1. Hf₂RuZn intermetallic (#123): DFT (PBEsol) resistivity at 300 K 25 μΩ cm
2. Pb4CdSnS6 (P-3m1): PET-MAD-S 1.6 (machine-learned potential) lowest optical phonon at the zone centre (negative if imaginary) 28.26 cm⁻¹
3. CaTiIrIn intermetallic (#216): DFT (PBEsol) (remark: doubtful) static permittivity 46
4. KSbS2 (C2/c), +0.75% uniaxial strain along [010]: DFT (PBEsol) energy relative to the unstrained cell 0.066 meV/atom, uniaxial stress, positive in tension 0.098 GPa
5. HfIrAuIn (F-43m): HSE06 hybrid DFT density of states within about 0.2 eV of the Fermi level 0.441 states/eV per atom, mean Fermi velocity 6.404 10⁵ m/s, elastic constant C11 175.3 GPa, elastic constant C12 175.6 GPa, elastic constant C44 65.06 GPa
6. Sc₂Se₂Te (#71), +1.5% biaxial strain in the (100) plane, other dimensions held: DFT (PBEsol) energy relative to the unstrained cell 3.713 meV/atom, mean in-plane stress, positive in tension 1.693 GPa
7. Re₂MoS₄Se₂ (#187): HSEsol largest spin moment on one atom 0.489 μB
8. TiOs₂Sn intermetallic (#225): SevenNet-l3i5 (machine-learned potential) (remark: without LO-TO splitting) top optical phonon 226 cm⁻¹
9. BaSr5SSe3Te2 (Cm), -2.4% uniaxial strain along [100]: r2SCAN+D4 volume 33 Å³ per atom
10. strontium zinc copper oxide Sr₂ZnCuO₄ (#38): DFT (PBEsol) volume 13 Å³ per atom
11. SrMgCu2Zn2 (P-3m1), on the lattice of SrMgAu2Zn2: OFR2 calculated band gap 0.0 eV
12. Mo₄SnPN₂ (#187): AM05 volume 14 Å³ per atom
13. SrCd₃C₄N₈ (#166): DFT (PBEsol) elastic constant C44 9.89 GPa, highest zone-centre vibration of the computed cell 2056 cm⁻¹, energy of mixing from CdCN2 and SrCN2 in the R-3m structure 12.98 meV/atom, Poisson's ratio (Hill average) 0.386, longitudinal speed of sound in a polycrystal 5.130 km/s, transverse speed of sound in a polycrystal 2.207 km/s
14. BaPtInSn₂ intermetallic (#44), +1.6% biaxial strain in the (001) plane, other dimensions held: r2SCAN meta-GGA lowest optical phonon at the zone centre (negative if imaginary) 47.07 cm⁻¹
15. strontium lanthanum copper arsenide SrLaCu₂As₂ (#164): SCAN calculated band gap 0.0 eV
16. A15 Nb₃Sn: DFT (PBEsol) energy of formation -0.2 eV per atom [lab value: NbSn0.3333 (alloy, Pm-3n): formation enthalpy = -21.59 kJ/mol (298 K, Knudsen effusion mass spectrometry at high temperature)]